Crystal  Symmetry  System  Theory  Remark  Result  experiment
Ba4 F2 Fe3 Ga1 La2 O12  Pmma, no. 51  -  r2SCAN+U  -  bulk modulus K 121 GPa  -
cinnabar-type HgSe  -  -  hybrid DFT (HSE06)  -  theoretical minimum direct band gap 1.84 eV; theoretical band gap with SOC 1.78 eV  HgSe (F-43m): band gap = 0.0 eV (zero-gap material)
B1 Rh6 Ti2(111)  Fm-3m, no. 225  -  RPBE  -  nitrogen adsorption energy calculated with the RPBE functional -0.15 eV; oxygen adsorption energy calculated with the RPBE functional -0.55 eV; RPBE adsorption energy difference E_ads(N) − E_ads(O) 0.40 eV  -
F3 La1  Pnma, no. 62  -  DFT (r2SCAN)  -  crystal density 5.69 g/cc; formation energy with respect to competing phases 12 meV/atom; cohesive energy 6.14 eV atom⁻¹  F3 La1 (P-3c1): cohesive energy = 6.13 eV per atom (heats of formation); F3 La1 (hexagonal, P-3c1): density = 5.94 g/cm³
Ag5 Al1 Te4  P1, no. 1  -  hybrid DFT (HSE06)  -  theoretical minimum direct band gap 0.90 eV  -
Hf8 N15 Sc6  I4/m, no. 87  -  DFT (r2SCAN)  -  magnetization M 0.00 Bohr magnetons per atom  -
O6 Sr1 Ta2(110)  Pbcn, no. 60  -  DFT (r2SCAN)  -  surface formation energy 1.01 J/m2  -
Sn1 Te1  P2_13, no. 198  -  r2SCAN+rVV10  -  bulk modulus K 23 GPa  Sn1 Te1 (cubic, Fm-3m): bulk modulus = 43.5 GPa (300 K)
Al2 Mg1 Se4  R-3m, no. 166  -  rev-vdW-DF2  -  crystal density 3.85 g/cc; formation energy with respect to competing phases 26 meV/atom  -
Cu5O3  P-3m1  -  DFT (r2SCAN)  -  volume 12.9 Å³ per atom  -
Li1 Mg3 P8 Si3 V1  P-4, no. 81  -  DFT (r2SCAN)  -  E_f -0.45 eV atom⁻¹  -
SrPa2O6  P-31m  -  DFT (r2SCAN)  -  crystal density 7.00 g/cc; cohesive energy 7.20 eV atom⁻¹  -
S6 Sc5 Se2(110)  P4_332, no. 212  -  r2SCAN+rVV10  -  WF 5.59 eV  -
TcSi15N32  R-3  -  DFT (r2SCAN)  -  crystal density 4.48 g/cc; formation energy with respect to competing phases 417 meV/atom; cohesive energy 5.31 eV atom⁻¹  -
O4 Pb1 Se1(114)  I4_1/a, no. 88  -  DFT (r2SCAN)  -  surface formation energy 0.42 J/m2  -
Al1 Ga2 Ni3  P2_12_12_1, no. 19  -  DFT (r2SCAN)  -  volume 12.1 Å³ per atom  -
Ca3 Ni13 Sr1  R3m, no. 160  -  DFT (r2SCAN)  -  E_f 0.00 eV atom⁻¹  -
Al2 N3 Sc1  Immm, no. 71  -  hybrid DFT (HSE06)  -  theoretical minimum direct band gap 3.50 eV  -
K3 O7 W2  I4/mmm, no. 139  -  DFT (r2SCAN)  -  volume 13.6 Å³ per atom  -
TbCo2P  Pnma  (110) surface, no spin  DFT (r2SCAN)  perhaps lowered by a distortion  surface formation energy 1.40 J/m2  -
I7 Rb3 Tl4  R3, no. 146  -  DFT (r2SCAN)  -  crystal density 4.99 g/cc; formation energy with respect to competing phases 4 meV/atom; cohesive energy 2.55 eV atom⁻¹  -
Ba1 Cu2 O4  I4_1/a, no. 88  -  DFT (r2SCAN)  -  crystal density 5.87 g/cc; formation energy with respect to competing phases 42 meV/atom; cohesive energy 4.43 eV atom⁻¹  -
SrY2Te4  I-42d  (100) surface  r2SCAN+rVV10  perhaps lowered by a distortion  surface formation energy 0.55 J/m2  -
Cu1 O6 Ta2  P2_1/c, no. 14  -  hybrid DFT (HSE06)  -  magnetization M 0.00 Bohr magnetons per atom  -
Pt1 Ta1  Pmma, no. 51  -  DFT (r2SCAN)  -  volume 16.2 Å³ per atom  -
ordered GeTe0.2S1.8(001)  P-4, no. 81  -  DFT (r2SCAN)  -  surface formation energy 0.54 J/m2  -
Ba2 O6 Po1 Ti1  Fm-3m, no. 225  -  hybrid DFT (HSE06)  -  theoretical minimum direct band gap 3.38 eV; theoretical band gap with SOC 2.56 eV  -
Be4 Cd1 Mg1 Te8 Zn2  P-4, no. 81  start: r²SCAN, carriers: holes  G₀W₀@r2SCAN  -  single-shot GW effective mass of holes in the lightest direction 0.55 m_e; hole mass m_h at the G_0W_0 level (max. over directions) 0.56 m_e; assured G0W0 hole DOS effective mass 0.87 m_e; G₀W₀ valence-band complexity factor 2.0; assured N_v*K* for holes from single-shot GW 2.0  -
As15 Mo1 Tc7 Te1  Pm, no. 6  -  optB88-vdW  -  crystal density 7.69 g/cc; formation energy with respect to competing phases 73 meV/atom; density of states at the Fermi energy 0.83 per eV per atom  -
Cs17Pr18AgS36  P3m1  -  HSEsol  -  E_f -1.99 eV atom⁻¹  -
Mn2CoSn  Imm2  -  DFT (r2SCAN)  -  magnetization M 0.00 Bohr magnetons per atom  Mn2CoSn (F-43m): saturation moment per atom = 0.745 μB (polycrystal, 5 K, SQUID)
Ac1 N1 O2 Zr1  Pc, no. 7  -  a fit to the RPA's screening (on r2SCAN's bands)  -  range-separation parameter μ 1.43 Å⁻¹  -